Crystal, Symmetry, Method, Remark, Computed E_g [eV], measured
antiperovskite Sr3SnO, Pm-3m, HSE, -, 0.16, -
CuMgTiP₃O₁₂, R3c, HSE, -, 2.31, -
GdTlP₂Se₆, P2₁, r2SCAN+rVV10, -, 1.58, -
C₁₄H₂₆Cl₈Cu₂N₄O₂, P-1, r2SCAN+rVV10, -, 1.30, -
Sr2TeSe, P4/mmm, r2SCAN+rVV10, -, 2.26, -
Sr2MgGa2As4, C2/m, HSE, -, 0.26, -
C₂₂H₃₈N₂O₆S₂, P-1, HSE, -, 4.04, -
neodymium perchlorate (Nd(ClO₄)₃), P6₃/m, HSE, 4f levels left out, 7.01, -
SnFeF₄, P-1, HSE, -, 3.02, -
dicalcium magnesium disilicate (Ca₂MgSi₂O₇), P2₁/c, HSE, -, 6.51, "Ca2MgSi2O7 (P-421m): optical gap 7.0 eV (roughly, between 10 K and room temperature, from the excitation spectra of Eu²⁺)"
TlRb₂S₂, Cmc2₁, HSE, -, 0.00, -
NaAgHfF6, P-31c, HSE, -, 5.21, -
Sn₂Co₂Ca₂C, C2/m, r²SCAN, -, 0.00, -
C₆H₄N₂O₅, P2₁2₁2₁, r2SCAN+rVV10, -, 2.42, -
SnTlBr₅, C2/c, r2SCAN+rVV10, -, 1.80, -
LiV₂P₃O₁₂, P2₁/c, HSE, -, 2.70, -
C₁₀H₈O₈Zn, C2/c, HSE, -, 2.86, -
PdH₂I₈, P-1, r2SCAN+rVV10, -, 1.20, -
CuCo₃Y₂Ge₄, P-4m2, r²SCAN, -, 0.00, -
WLi₆KO₆, R-3m, HSE, -, 1.78, -
strontium tellurate (SrTeO₄), C2/c, HSE, -, 3.41, -
W₄SrO₁₂, Im-3m, HSE, -, 0.00, -
AlMnTlF₆, P312, HSE, -, 5.51, -
AgLaSrSe₃, Pnma, r2SCAN+rVV10, -, 1.94, -